First-principles data

Formula; Symmetry; System; Method; Remark; Result; observed
BaSr2CaS4; Cmmm, no. 65; (001) in-plane biaxial strain of -3%; PET-OMat-S (machine-learned potential); -; volume 27.0 Å3/atom; -
SrYMg4Pt2; Amm2, no. 38; -; HSE06; -; electronic density of states near the Fermi level (within about 0.2 eV) 0.455 states/eV per atom; -
15R-zinc(II) sulfide; R3m, no. 160; -; PBEsol; -; static relative permittivity 8.9; ZnS (phase not stated): static permittivity 8.7
NaNiF3 (sodium nickel fluoride); Pm-3m, no. 221; -; r2SCAN; -; largest on-site spin moment 1.688 μB; NaNiF3 (orthorhombic, Pnma): ordered moment 2 μB (for Ni, 4.2 K)
MnN2O2; P-3m1, no. 164; -; r2SCAN+rVV10+SOC; -; net magnetization 0.60 Bohr magnetons per atom; -
SrPbMo2O8; I-4; +0.8% uniaxial strain along [001]; RS-DDH; -; calculated lowest direct bandgap 5.336 eV; -
ZrTiSi2; Pmm2, no. 25; -; SCAN; -; calculated band gap 0.00 eV; -
Cu2GeS2Te; Imm2; -; r2SCAN; -; formation energy from the elements -0.31 eV/atom; -
In3Ga4AlAs8; Pm, no. 6; (010) in-plane biaxial strain of -1%; r2SCAN; -; "maximum distance from In to its first-shell neighbors 2.620 Å; strain perpendicular to the (010) plane 0.665 %"; -
K2CdSnI6; R3, no. 146; (0001) in-plane biaxial strain of -2%; LDA; -; calculated band gap 1.11 eV; -
A15 Mo3Pt; Pm-3n, no. 223; at p = 10 GPa; PBEsol; -; volume 14.7 Å3/atom; Mo3Pt (Pm-3n) at ambient pressure: volume 15.50 Å³/atom (diffraction)
CsCuBr2; P4/nmm, no. 129; -; mTASK; -; me* 0.46 mₑ; -
α-carbon monoxide; -; -2.4% [001] uniaxial strain; HSE06+D3; -; "strong optical absorption onset E_onset at 10 μm⁻¹ 8.009 eV; R(589 nm) 2.113 %; index of refraction at 589 nm 1.340; imaginary part of the refractive index at 589 nm 0.000; index of refraction at 193 nm 1.455; imaginary part of the refractive index at 193 nm 0.000"; CO (P213): refractive index 1.3 (film, at 632.8 nm, 20 K, laser interferometry)
MgMn2SnO6; R3, no. 146; -; HSE06; -; calculated band gap 0.99 eV; -
AsS2; P63/mmc; -; LDA (VWN); -; electronic density of states near the Fermi level (within about 0.2 eV) 0.571 states/eV per atom; -
FeAg2Al3Ga3; P-62m; -; LDA; doubtful: it includes the strain energy of another functional's geometry; formation energy from the elements -0.09 eV/atom; -
Be2Si2P3Bi; C2, no. 5; -; HSE06; -; volume 18.6 Å3/atom; -
Nb2MoCu; P4/mmm, no. 123; -; HSE06; -; "electronic density of states near the Fermi level (within about 0.2 eV) 0.613 states/eV per atom; Fermi velocity averaged over the Fermi surface 5.016 10⁵ m/s"; -
Sc8Pt4Cu2ZnCd; P2/m, no. 10; (001) in-plane biaxial strain of -1.6%; r2SCAN; -; "electronic density of states near the Fermi level (within about 0.4 eV) 0.576 states/eV per atom; E_strained − E_unstrained 5.591 meV atom⁻¹; average in-plane stress (tensile positive) -3.160 GPa"; -
Sn3In2Se6; P-31m, no. 162; -; PBEsol; -; formation energy from the elements -0.42 eV/atom; -
NbSnPtS6; R3, no. 146; -; rVV10; -; formation energy from the elements -0.63 eV/atom; -
ScLiIn2; P4/mmm, no. 123; -; MACE-MPA-0 (machine-learned potential); doubtful: it relaxed to a cell whose proportions differ from the given one's by over 8%; K0 47 GPa; -
Ni2Cu3Ag3Al2; Pm, no. 6; -; r2SCAN; -; formation energy from the elements 0.10 eV/atom; -
InGaPAs; Pmn2_1, no. 31; -; r2SCAN; -; "lattice constant a 4.090 Å; cell length b 8.176 Å; length of lattice vector c 5.785 Å; density 4.987 g/cm³; mean NN distance 2.429 Å"; -
In2BiSe; Imma; -; PET-OMat-S (machine-learned potential); -; K0 45 GPa; -
NbMo2S3Te2Se; Cm, no. 8; -; HSE06+D3(BJ); doubtful: it includes the strain energy of another functional's geometry; formation energy from the elements -0.79 eV/atom; -
In4N2PSb; R3m, no. 160; -; r2SCAN+rVV10; -; electronic density of states near the Fermi level (within about 0.2 eV) 0.190 states/eV per atom; -
HgFeC4N4S4; I-4, no. 82; -; PBEsol; -; formation energy from the elements 0.21 eV/atom; -
FeIr6Cu; P4/mmm, no. 123; -; r2SCAN; -; net magnetization 0.59 Bohr magnetons per atom; -
IrCo3Ni3; R3m, no. 160; -; SevenNet-0 (machine-learned potential); -; "Hill shear modulus 73.03 GPa; Young's modulus (Voigt–Reuss–Hill average) 199.5 GPa; second-order elastic constant C11 410.9 GPa; second-order elastic constant C12 237.7 GPa; second-order elastic constant C13 153.7 GPa; second-order elastic constant C33 350.4 GPa"; -
MgZn2SSe2; Imm2, no. 44; -; MACE-MPA-0 (machine-learned potential); -; K0 56 GPa; -
TaTi5Fe4Cu2; I4/mmm, no. 139; -; EAM (force field); -; lowest q = 0 optical phonon frequency ν_opt (minus sign if imaginary) 93.91 cm^-1; -